First-principles data

With r2SCAN meta-GGA, we obtain for cubic perovskite BaNbO3 (Pm-3m) (at 3 GPa) a density of states within about 0.2 eV of the Fermi energy of 0.247 states/eV per atom.

Calculations on ScIrCoGe (F-43m) (at p = 5 GPa) with SCAN+rVV10 yield a density of states within about 0.2 eV of the Fermi energy of 0.281 states/eV per atom, a Fermi-surface average of v_F of 5.351 10⁵ m/s, a spin polarization near the Fermi level of 79.14 % and a largest on-site spin moment of 1.345 μB.

With r2SCAN meta-GGA, we obtain for In4AlP4Sb (Imm2) (-1.5% biaxial strain in the (001) plane) a median optical transition energy of 4.322 eV, a strain energy E_s of 3.577 meV per atom and a mean biaxial stress (tension positive) of -1.483 GPa.

With DFT (PBEsol), we obtain for Sc2MnTeO8 (Cmmm) (spins alternating (010) planes) a largest on-site spin moment of 2.720 μB, a median optical transition energy of 5.499 eV and a ΔE vs. FM start of -4.57 meV per Mn atom.

With AM05, we obtain for Ti2Te (P6_3/mmc) a B_0 of 103 GPa.

With DFT (PBEsol), we obtain for SrMnHgGa2 (P4/mmm) an average volume per atom of 21.8 Å3/atom.

With AM05, we obtain for NbRuCo (P6_3/mmc) an average volume per atom of 13.4 Å3/atom.

Calculations on PAsTe3 (P2_1/m) with DFT (PBEsol) yield an E_f of 0.08 eV atom⁻¹.

Calculations on Co2Pt2Ni3 (R-3m) (-1.2% uniaxial strain along [1-100]) with PBEsol+DMFT yield a largest screened d-shell local moment in the paramagnetic phase of 1.430 μB, a largest instantaneous d-shell magnetic moment of 1.841 μB and a m*/m_band of 3.197.

With vdW-DF3-opt2, we obtain for C6Al2Cl10N2Se4 (P-1) (remark: doubtful: it includes the strain energy of another functional's geometry) an E_f of -0.55 eV atom⁻¹.

Calculations on In2GaP2As (Immm) (at p = 10 GPa) with r2SCAN meta-GGA yield a reflectance (589 nm) of 42.87 %, a RI at 589 nm of 4.415, a RI at 193 nm of 1.040 and an extinction coefficient at 193 nm of 2.082.

With HSE06 hybrid DFT, we obtain for HAlSeO5 (C2/c) a mean Se-site bond distance (CN = 4) of 1.631 angstrom.

With PET-OMAD-S (machine-learned potential), we obtain for In4Cd3 (R-3m) (at 4.5 GPa) an average volume per atom of 22.2 Å3/atom.

Calculations on C10H6Cl2N2S2 (P-1) (at 4 GPa) with r2SCAN+D3(BJ) yield a hole effective mass (harmonic mean over directions) of 3.217 m_0.

Calculations on zircon LuVO4 (uniaxially strained by +1% along [110]) with HSE06 hybrid DFT yield a calculated lowest direct band-gap energy E_dir of 4.446 eV. When unstrained LuVO4 (I41/amd) is measured, the band gap is 3.87 eV (luminescence excitation spectra).

With DFT (PBEsol), we obtain for Hg2ZnS2Se (I4mm) (at the lattice parameters of Cd2ZnS2Se) a density of states within about 0.2 eV of the Fermi energy of 0.350 states/eV per atom.